Within DFT-PBEsol, tetragonal nickel sulphide (P42/mmc, #131) is found to have a volume of 15.3 Å³ per atom. Measurements on NiS (R3m) find a volume of 14.02 Å³/atom (diffraction). monoclinic Nb3Cu2Al4 (C2/m, #12) was studied in DFT-r2SCAN, where its mean distance from Nb to its 14 nearest neighbours equals 2.877 Å. The Zr_Sc defect (10-fold site) in monoclinic Sc2PdZn5 (P21/m, #11) (site fraction 1/8) was studied in DFT-PBEsol, where its density of states within about 0.4 eV of the Fermi level equals 0.462 states/eV per atom. Within DFT-HSE06, the (101) surface of Rh2NiGa3 (P4/mmm) (11.3 Å film) is found to have a density of states within about 0.2 eV of the Fermi level of 0.394 states/eV per atom. Within HSE12, rhombohedral La2AsTe (R-3m, #166) is found to have a density of states within about 0.2 eV of the Fermi level of 0.341 states/eV per atom and a mean Fermi velocity of 7.034 10⁵ m/s. Within DFT-PBEsol, the Na_Mo defect in AlB2-type molybdenum diboride (site fraction 1/18) is found to have a substitution energy of 0.95 eV. Within r²SCAN-L, a neutral H vacancy (site 3 of 3) in NaH3O2 (Pbca) (48-atom cell, from the pure elements) (remark: doubtful: it includes the strain energy of another functional's geometry) is found to have a formation energy of 2.82 eV. Within DFT-HSE06, the neutral V_B defect (4-fold site) in rhombohedral KBOC (R3m, #160) (60 atoms/cell) is found to have a theoretical widest gap near the Fermi level of 4.311 eV, a theoretical gap between filled and empty levels of 1.535 eV, a net spin moment of the cell of 3 μB and a largest spin moment on one atom of 0.578 μB. tetragonal Nb2CrRuN2 (P4mm, #99) was studied in DFT-HSE06, where its theoretical band gap equals 0.00 eV. Within v2-sregTM, the tetragonal Pd2AuIn2(100) surface (P4/mbm, #127) (7.4 Å slab) is found to have a work function of 4.46 eV. Within r²SCAN+SOC, Au substituting for Ag (4-fold site) in LaAg2Al2 (Cmme) (1 in 12) (remark: doubtful: it includes the strain energy of another functional's geometry) is found to have a substitution energy of -1.10 eV. Within r²SCAN+rVV10, tetragonal MgHg2MnTe4 (P-4m2, #115) is found to have a largest spin moment on one atom of 4.572 μB. orthorhombic dilead trioxide (Pnma, #62) was studied in HISS, where its theoretical band gap equals 1.44 eV. Within DFT-PBEsol, the (010) surface of Hf2NiGe2 (C2/m) (5.9 Å film) is found to have a work function of 4.36 eV. Within MACE-MPA-0 (machine-learned potential), monoclinic Rb2ThPbS4 (P2/m, #10) is found to have a shear modulus (Hill average) of 18.48 GPa, a Young's modulus (Hill average) of 46.76 GPa and a Poisson's ratio (Hill average) of 0.265. The (100) surface of BeCd2SeTe2 (I-4m2) (8.5 Å film) was studied in DFT-HSE06, where its theoretical smallest direct gap equals 2.164 eV. Within DFT-PBEsol, the monoclinic Fe2Hf3Si4(010) surface (C2/m, #12) (5.8 Å slab) is found to have a density of states within about 0.2 eV of the Fermi level of 0.837 states/eV per atom, a spin polarisation near the Fermi level of 2.58 % and a largest spin moment on one atom of 1.378 μB. The Cd_Ga defect in cubic ordered Li2RhAl0.25Ga0.75 (P-43m, #215) (site fraction 1/6) was studied in SCAN, where its density of states within about 0.4 eV of the Fermi level equals 0.310 states/eV per atom. Zr2AlN MAX phase was studied in DFT-r2SCAN, where its lattice constant a equals 3.241 Å, its lattice constant c equals 14.42 Å, its density equals 5.656 g/cm³, its mean distance to the nearest neighbour equals 2.447 Å and its mean distance from Al to its 12 nearest neighbours equals 3.112 Å. Within DFT-HSE06, the orthorhombic BaPdZn2(001) surface (Cmcm, #63) (15.1 Å slab) is found to have a density of states within about 0.2 eV of the Fermi level of 0.445 states/eV per atom. the trigonal Mg4Rh2Ag3(10-10) surface (P-3m1, #164) (3.8 Å slab) was studied in DFT-PBEsol, where its theoretical band gap equals 0.00 eV. monoclinic SrSb2 (P21/m, #11) was studied in DFT-PBEsol, where its density of states within about 0.2 eV of the Fermi level equals 0.250 states/eV per atom. rhombohedral Sr2Al3Sn (R-3m, #166) was studied in DFT-HSE06, where its density of states within about 0.4 eV of the Fermi level equals 0.329 states/eV per atom. Within DFT-HSE06, the neutral Ge_As defect in monoclinic BaGeAs2O8 (C2/m, #12) (36 atoms/cell) is found to have a theoretical widest gap near the Fermi level of 2.854 eV, a theoretical gap between filled and empty levels of 2.076 eV, a net spin moment of the cell of 1 μB and a largest spin moment on one atom of 0.756 μB.